Computed values

formula; space group; case; theory; remark; result; experimental value
TaInO2S2; Cmmm; -; SevenNet-l3i5 (machine-learned potential); without LO-TO splitting; maximum zone-center phonon frequency (no LO-TO splitting) 655 1/cm; -
ZrSSe; P3m1; ultrathin sheet, N = 4 layers; optB88-vdW; -; theoretical smallest valence-to-conduction band gap at the same k-point 0.830 eV; -
ZrHfCo4Si4; C2/m; -; GGA-PBE; -; "lattice parameter a 10.34 Å; b-axis lattice constant 3.738 Å; c 7.474 Å; volumetric mass density 7.620 g cm⁻³; mean distance to the closest neighbouring atom 2.368 Å; angle between the a and c axes of the conventional cell 111.2 degrees"; -
Cu2BaAs2; I4/mmm; (1 0 0) surface plane, 8.4 Å thick layer; GGA-PBEsol; -; "mean distance to the closest neighbouring atom 2.556 Å; film thickness (nucleus to nucleus) 6.709 Å; min. internuclear distance 2.350 Å"; -
Al4BSbAs4; Imm2; -; GGA-PBEsol; -; enthalpy of formation -0.2 eV per atom; -
rhombohedral BiAlO3; R3c; (11-20) surface, 10.7 Å film; r²SCAN; -; ionisation energy 6.1 eV; -
TaNb2HfC3; R3m; (11-20) surface, 4.8 Å film; GGA-PBE; -; DOS within ~0.2 eV of EF 0.730 states/eV per atom; -
BiSbSTe2; C2/m; (0 1 0) surface plane, 4.2 Å thick layer; LDA; -; ionisation energy 5.3 eV; -
CaF2 (calcium fluoride); Pmc2_1; (0 1 0) surface plane, 8.3 Å thick layer; PET-MAD-S 1.6 (machine-learned potential); -; E_surf 0.8 J/m²; CaF2 (Fm-3m): surface energy 0.45 J/m² (298 K)
ZrHfCs4IBr11; Cm; -; GGA-PBEsol; doubtful; me* 1.76 m_e; -
tetragonal silver indium selenide; -; (1 1 0) surface plane, 8.6 Å thick layer; rev-vdW-DF2; -; theoretical smallest valence-to-conduction band gap at the same k-point 1.040 eV; bulk AgInSe2 (chalcopyrite, I-42d): band gap 1.24 eV (direct)
LiNbO3-type zinc metagermanate; R3c; (11-20) surface plane, 7.6 Å thick layer; PBE+D3; -; theoretical bandgap 1.5 eV; -
PbZn4Ge3O8; -; ultrathin sheet; GGA-PBE; doubtful; ionisation energy 4.6 eV; -
CaKCO3F; P-6m2; -; GGA-PBE; -; volume 15 Å^3/atom; volume 14.32 Å³/atom (293 K, diffraction)
ZnMgTe2; P3m1; (11-20) surface plane, 8.9 Å thick layer; GGA-PBE; -; E_surf 0.2 J/m²; -
cubic barium fluoride; Fm-3m; neutral point defect Li_i, 24-atom host supercell; PW91; -; "total magnetization of the cell 1 μB; largest single-site spin moment (m_max) 0.055 μB"; -
Sn3PbO8; Cmmm; (0 1 0) surface plane, 10.4 Å thick layer; revPBE+D3(BJ); -; ionisation energy 7.2 eV; -
MoWTa; P3m1; (11-20) surface plane, 4.5 Å thick layer; GGA-PBE; -; E_surf 2.8 J/m²; -
AgCl (silver chloride); -; thin film exposing the (001) face, approximately 11 Å thick; GGA-PBEsol; -; electron affinity 4.5 eV; -
RhLaGe3; I4mm; (1 0 0) surface plane, 8.9 Å thick layer; PET-OMAD-S (machine-learned potential); -; E_surf 0.9 J/m²; -
BN; -; Zn substituting for B in a sheet, under +1.6% of biaxial strain in its plane, 1 in 16; GGA-PBEsol; -; ΔE_sub 6.5 eV; -
In2TeSe; P4/mmm; -; r²SCAN; -; "DOS within ~0.4 eV of EF 0.377 states/eV per atom; Voigt–Reuss–Hill shear modulus 23.41 GPa; modulus of elasticity (Hill average) 60.83 GPa; alloy formation enthalpy from the Fm-3m parent compounds InTe and InSe 24.73 meV/atom; Voigt-Reuss-Hill Poisson ratio ν_VRH 0.299; longitudinal sound velocity vl (polycrystalline) 3.542 km s⁻¹"; -
BiSbTe3; R3m; neutral point defect V_Te (next to 3 Sb), 35-atom host supercell; HSEsol; -; "theoretical largest eigenvalue gap in the neighborhood of the Fermi level 0.474 eV; theoretical energy gap between occupied and unoccupied states 0.474 eV"; -
AlNbTiC; P-6m2; point defect Ge_Al (next to 6 Al and 6 Ti), 1 of 8 replaced; PET-OMat-S (machine-learned potential); -; ΔE_sub -0.4 eV; -